[DFT (r2SCAN)] ordered TaIrSn0.5Ge0.5 in Pm: energy above hull = 17 meV/atom, cohesive energy = 6.86 eV/atom, density = 13.78 g/cm³, formation energy with spin-orbit coupling = -0.649 eV/atom
[DFT (r2SCAN)] IrBi3O7 in Cmcm: net moment = 0.1 μB/atom
[DFT (r2SCAN)] RuFe4Ta in F-43m: absorption of a small sphere in water (400 to 700 nm) = 11 μm²/μm³, absorption of a small sphere in water (700 to 1350 nm) = 3.7 μm²/μm³
[r2SCAN+rVV10] InSCl in P21/c: gap slope with pressure = -10.4 meV/GPa, calculated gap slope with log volume = 0.23 eV, calculated least direct gap slope with log volume = 0.23 eV, hydrostatic bulk modulus = 21.9 GPa
[DFT (r2SCAN)] UYC2 in R-3m: volume = 16 Å³/atom
[DFT (r2SCAN)] PbAlO(BO3) in Pbcn: volume = 12 Å³/atom; vs experimental value: volume 11.74 Å³/atom (diffraction)
[r2SCAN+rVV10] MgInGaSe4 in I-4: electron density of states mass = 0.19 m_e, effective density of conduction states at 300 K = 2.1e+18 per cm³, distance to the next conduction band = 1.01 eV, hole mass = 0.94 m_e, hole density of states mass = 2.9 m_e, effective density of valence states at 300 K = 1.3e+20 per cm³
[DFT (r2SCAN)] AlGa4IrSc in P4/mmm: quadrupole coupling size (Ga) = 52.1 MHz, highest NQR line (Ga) = 26.9 MHz, field gradient Vzz (Al) = 0.73 ×10²¹ V/m², field gradient's asymmetry (Al) = 0.00, quadrupole coupling size (Al) = 2.57 MHz, highest NQR line (Al) = 0.772 MHz